Calculations on L21 Fe2MnSi with DFT (PBEsol) yield a density of states within about 0.2 eV of the Fermi level of 1.003 states/eV per atom, a mean Fermi velocity of 1.307 10⁵ m/s, a spin polarisation near the Fermi level of 98.06 %, a largest spin moment on one atom of 2.430 μB, a Drude plasma energy (mean over directions) of 2.662 eV and a resistivity times mean free path, ρλ (mean over directions) of 12.09 10⁻¹⁶ Ω m². Calculations on Al2GaBN4 [Pm] (at 3 GPa) with PET-OMat-S (machine-learned potential) yield a volume of 9.5 Å³ per atom. With optB88-vdW, we obtain for ordered Ge0.5Si0.5O2 [I41md] a computed band gap of 2.77 eV. Calculations on ZnCd3SSe3 [Pm] (+1.6% equibiaxial strain in (001)) with PET-OMat-S (machine-learned potential) yield a volume of 27.8 Å³ per atom. With r2SCAN meta-GGA, we obtain for ScLuSi2O7 [C2] a formation energy of -3.47 eV per atom. Calculations on NbWS4 [P-3m1] with r2SCAN meta-GGA (remark: doubtful) yield a density of states within about 0.4 eV of the Fermi level of 0.334 states/eV per atom. With DFT (PBE), we obtain for FePb2TaO6 [Fm-3m] a computed band gap of 0.34 eV. With DFT (PBE), we obtain for LaRu2Ge2 [I4/mmm] a density of 8.472 g/cm³, a mean distance to the nearest neighbour of 2.634 Å, a lattice constant a of 4.326 Å, a lattice constant c of 10.19 Å and a mean distance from the Ge site to its 4 nearest neighbours of 2.457 Å. In experiments on it, a = 4.314, c = 10.129 Å (polycrystal, X-ray diffraction). Calculations on ordered Si2.5Ge0.5N4 [Pm] with DFT (PBE) yield an electron effective mass of 0.46 electron masses. With r2SCAN meta-GGA, we obtain for sulvanite-type copper tantalum selenide a lattice constant a of 5.667 Å, a density of 6.274 g/cm³, a mean distance to the nearest neighbour of 2.445 Å, a shortest distance from Se to its first shell of neighbours of 2.442 Å and a longest distance from Se to its first shell of neighbours of 2.450 Å. As measured, it has a = 5.661 Å (single crystal, 298 K, single-crystal X-ray diffraction). Calculations on AgK5Se3 [P-62m] with DFT (PBEsol) (remark: doubtful) yield a hole mass (harmonic mean over directions) of 4.041 m_e. Calculations on Sr2BaO3 [P-3m1] ([0001] axis strained by -3%, remaining dimensions unchanged) with SevenNet-l3i5 (machine-learned potential) yield an energy relative to the unstrained cell of 7.720 meV/atom and a uniaxial stress, positive in tension of -4.334 GPa. Calculations on an atomically thin sheet of ordered NbS1.5Se0.5 with DFT-LDA yield a density of states within about 0.2 eV of the Fermi level of 0.806 states/eV per atom. Calculations on β-silicon nitride [P63/m] (ε_[0001] = +0.8%, uniaxial) with PBE+D3(BJ) yield a computed smallest direct gap of 4.223 eV. In the lab, unstrained Si3N4 (γ, spinel, Fd-3m) shows a band gap of 5.05 eV (direct). Calculations on SnSrO2 [P4mm] with r2SCAN meta-GGA (remark: doubtful: it relaxed to a cell whose proportions differ from the given one's by over 8%) yield a volume of 18.0 Å³ per atom. Calculations on Fe6ZrGe6 [P6/mmm] (+2.4% equibiaxial strain in (11-20)) with MACE-MPA-0 (machine-learned potential) yield an energy relative to the unstrained cell of 13.45 meV/atom and a mean in-plane stress, positive in tension of 6.208 GPa. With PBE+D3(BJ), we obtain for O1-nickel dioxide [P-3m1] (+1% equibiaxial strain in (0001)) a strain normal to the (0001) plane of -0.974 %. Calculations on AlAsO4 [I-4] with DFT (PBEsol) yield a computed band gap of 4.38 eV. Calculations on ZnHgSeTe [R3m] (on the lattice of CdHgSeTe) with mBJ yield a computed band gap of 0.40 eV. Calculations on TlIr2Ge2 [P-3m1] with PET-OMat-S (machine-learned potential) yield a bulk modulus of 133 GPa. Calculations on Ga3Al3As2N4 [Cm] with DFT (PBEsol) yield a lattice constant a of 5.878 Å, a lattice constant b of 10.32 Å, a lattice constant c of 5.497 Å, a density of 4.938 g/cm³, a mean distance to the nearest neighbour of 2.016 Å and a β of the conventional cell of 90.27 °. With PBE+D3(BJ), we obtain for PtHfS4 [P2/m] (remark: doubtful) a mean electronic relative permittivity of 12.48 and a long-wavelength refractive index (mean over directions) of 3.533. With DFT (PBE), we obtain for TiW2HfSi4 [Pm] ((001) biaxial strain, ε_∥ = +1%, ε_⊥ = 0) a computed band gap of 0.00 eV. With MACE-MPA-0+D3(BJ) (machine-learned potential), we obtain for Rb3AuO2 [R-3c] a lowest optical phonon at the zone centre (negative if imaginary) of 40.51 cm⁻¹.